Calculated properties

1. Ga1 Ta3 in Pm-3n: MACE-MPA-0 (machine-learned potential) longitudinal speed of sound in a polycrystal 3.597 km/s, transverse speed of sound in a polycrystal 2.076 km/s, elastic Debye temperature 268.4 K
2. CsKPdBr4 in I-4m2: PBEsol longitudinal speed of sound in a polycrystal 2.176 km/s, transverse speed of sound in a polycrystal 1.218 km/s, elastic Debye temperature 120.4 K
3. ordered Rb0.5K1.5TlI3 in C2: PBEsol longitudinal speed of sound in a polycrystal 2.224 km/s, transverse speed of sound in a polycrystal 1.175 km/s, elastic Debye temperature 111.5 K
4. Zr5TiO3 in P31m: PBEsol longitudinal speed of sound in a polycrystal 6.605 km/s, transverse speed of sound in a polycrystal 3.643 km/s, elastic Debye temperature 488.8 K
5. ordered In0.2Al0.8As0.8Sb0.2 in Imm2: PBEsol longitudinal speed of sound in a polycrystal 5.075 km/s, transverse speed of sound in a polycrystal 2.821 km/s, elastic Debye temperature 319.4 K
6. TiCo4Pt in F-43m: EAM (force field) longitudinal speed of sound in a polycrystal 5.378 km/s, transverse speed of sound in a polycrystal 2.662 km/s, elastic Debye temperature 382.5 K
7. TaV5 in Cmmm: PBEsol longitudinal speed of sound in a polycrystal 5.338 km/s, transverse speed of sound in a polycrystal 2.138 km/s, elastic Debye temperature 300.7 K
8. Ag1 Ca1 P1 Sr1 in F-43m: PBEsol longitudinal speed of sound in a polycrystal 4.305 km/s, transverse speed of sound in a polycrystal 2.450 km/s, elastic Debye temperature 280.9 K
9. Ca1 Ga2 O5 Pb1 in Cm: PBEsol longitudinal speed of sound in a polycrystal 5.397 km/s, transverse speed of sound in a polycrystal 2.720 km/s, elastic Debye temperature 387.8 K
10. Mo1 Si1 V1 in Ima2: PBEsol longitudinal speed of sound in a polycrystal 7.392 km/s, transverse speed of sound in a polycrystal 4.098 km/s, elastic Debye temperature 569.4 K
11. Pd1 Pt7 Zr1 in Fmm2: PBEsol longitudinal speed of sound in a polycrystal 4.515 km/s, transverse speed of sound in a polycrystal 2.222 km/s, elastic Debye temperature 298.8 K
12. Ta1 Ti1 W8 in P-1: PBEsol longitudinal speed of sound in a polycrystal 5.042 km/s, transverse speed of sound in a polycrystal 2.643 km/s, elastic Debye temperature 350.9 K
13. Al1 C2 Sn1 Y6 in Fm-3m: MACE-MPA-0 (machine-learned potential) longitudinal speed of sound in a polycrystal 5.681 km/s, transverse speed of sound in a polycrystal 3.498 km/s, elastic Debye temperature 402.7 K
14. C1 P1 Zr2 in P4/mmm: r2SCAN longitudinal speed of sound in a polycrystal 7.535 km/s, transverse speed of sound in a polycrystal 4.522 km/s, elastic Debye temperature 592.4 K
15. Au10ZnAg in C2/m: PBEsol longitudinal speed of sound in a polycrystal 3.397 km/s, transverse speed of sound in a polycrystal 1.296 km/s, elastic Debye temperature 171.1 K
16. In1 Li1 Pd1 Ti1 in F-43m: PET-OMAD-S (machine-learned potential) longitudinal speed of sound in a polycrystal 4.813 km/s, transverse speed of sound in a polycrystal 2.471 km/s, elastic Debye temperature 329.6 K
17. vacancy-ordered double perovskite Cs2ZrBr6 in Fm-3m: PET-OMat-S (machine-learned potential) longitudinal speed of sound in a polycrystal 1.852 km/s, transverse speed of sound in a polycrystal 0.971 km/s, elastic Debye temperature 94.82 K
18. Cr3 Mo1 Ru2 in R-3m: HSE12s longitudinal speed of sound in a polycrystal 6.848 km/s, transverse speed of sound in a polycrystal 3.574 km/s, elastic Debye temperature 511.5 K
19. Mo2 Ta1 Zr1 in Fm-3m: PET-OMAD-S (machine-learned potential) longitudinal speed of sound in a polycrystal 4.327 km/s, transverse speed of sound in a polycrystal 1.605 km/s, elastic Debye temperature 210.7 K
20. Ag2 Au3 Cu1 in C2/m: r2SCAN longitudinal speed of sound in a polycrystal 3.419 km/s, transverse speed of sound in a polycrystal 1.343 km/s, elastic Debye temperature 178.0 K
21. Ag1 Br6 Fr2 Lu1 in Fm-3m: PET-MAD-S 1.6 (machine-learned potential) longitudinal speed of sound in a polycrystal 2.562 km/s, transverse speed of sound in a polycrystal 1.346 km/s, elastic Debye temperature 136.7 K
22. Li1 Nb1 Os1 Sn1 in F-43m: SevenNet-l3i5+D3(BJ) (machine-learned potential) longitudinal speed of sound in a polycrystal 5.713 km/s, transverse speed of sound in a polycrystal 2.110 km/s, elastic Debye temperature 283.9 K
23. ordered SrMgAuSi0.5Ge1.5 in C2: PBEsol longitudinal speed of sound in a polycrystal 4.214 km/s, transverse speed of sound in a polycrystal 2.431 km/s, elastic Debye temperature 291.7 K
24. ordered LaZn0.5Cd1.5 in P-6m2: HSE06 longitudinal speed of sound in a polycrystal 3.317 km/s, transverse speed of sound in a polycrystal 1.844 km/s, elastic Debye temperature 205.6 K
25. VWN in Imma: PBEsol longitudinal speed of sound in a polycrystal 6.324 km/s, transverse speed of sound in a polycrystal 3.534 km/s, elastic Debye temperature 525.4 K
26. Ge1 Si3 Ti1 V1 in C2: PBEsol longitudinal speed of sound in a polycrystal 7.899 km/s, transverse speed of sound in a polycrystal 4.883 km/s, elastic Debye temperature 673.1 K
27. Ag1 Co7 in Fm-3m: MACE-MPA-0 (machine-learned potential) longitudinal speed of sound in a polycrystal 5.719 km/s, transverse speed of sound in a polycrystal 3.103 km/s, elastic Debye temperature 452.2 K
28. Lu1 Ru2 in Fd-3m: SevenNet-l3i5 (machine-learned potential) longitudinal speed of sound in a polycrystal 4.189 km/s, transverse speed of sound in a polycrystal 1.595 km/s, elastic Debye temperature 207.9 K; vs observed: Lu1 Ru2 (P63/mmc): Debye temperature = 250 K (calorimetric, T³ term of the low-temperature heat capacity)
29. Zr2V3Al in R-3m: PBEsol longitudinal speed of sound in a polycrystal 5.678 km/s, transverse speed of sound in a polycrystal 2.630 km/s, elastic Debye temperature 347.2 K
30. Co4 La1 Lu3 Si4 in I4mm: PBEsol longitudinal speed of sound in a polycrystal 4.261 km/s, transverse speed of sound in a polycrystal 2.335 km/s, elastic Debye temperature 303.4 K
31. LaPdZn2Al in Imm2: PBEsol longitudinal speed of sound in a polycrystal 4.083 km/s, transverse speed of sound in a polycrystal 1.753 km/s, elastic Debye temperature 220.3 K
32. Au1 Pt7 in Fm-3m: N12 longitudinal speed of sound in a polycrystal 3.934 km/s, transverse speed of sound in a polycrystal 1.666 km/s, elastic Debye temperature 225.4 K